At the PW91 level, tetragonal Sr2NbTiO6 (P4/mmm, no. 123) shows a density of states within about 0.2 eV of the Fermi level of 0.204 states/eV per atom.
According to PBE+D3(BJ), TiPtS4 (C2/m) (remark: doubtful: the gap is so narrow that the bands may be crossed or inverted) has a calculated band gap of 0.06 eV.
At the GLLB-SC level, w-BN (P63mc) (+3% uniaxial strain along [11-20]) shows a calculated smallest direct gap of 10.44 eV. When BN (hexagonal (layered), P63/mmc) is measured, the smallest direct gap is 6.42 eV (film, 300 K, photocurrent excitation spectroscopy).
According to PET-OMat-S (machine-learned potential), IrPt3Ge4 (Pm) has a volume of 16.6 Å³ per atom.
At the DFT (LDA) level, monoclinic Sn2Pb2SSe3 (Pm, no. 6) (P = 2 GPa) shows a volume of 24.5 Å³ per atom.
At the DFT-PBEsol level, Li2CdSb (Fm-3m) (remark: doubtful) shows a density of states within about 0.2 eV of the Fermi level of 0.259 states/eV per atom and a mean Fermi velocity of 10.02 10⁵ m/s.
At the WC level, tetragonal HfSiO4 (hafnium(IV) silicate) (P4/mmm, no. 123) shows a calculated band gap of 0.00 eV. In experiments on HfSiO4 (amorphous), the band gap is 6.0 eV.
At the DFT-PBE level, orthorhombic Pb2TiSnO6 (Pmm2, no. 25) (under biaxial strain of +1.5% in the (010) plane) shows a lattice constant a of 4.095 Å, a lattice constant b of 7.919 Å, a lattice constant c of 4.342 Å, a density of 7.986 g/cm³, a mean distance to the nearest neighbour of 2.065 Å and a shortest distance from O to its first shell of neighbours of 1.751 Å.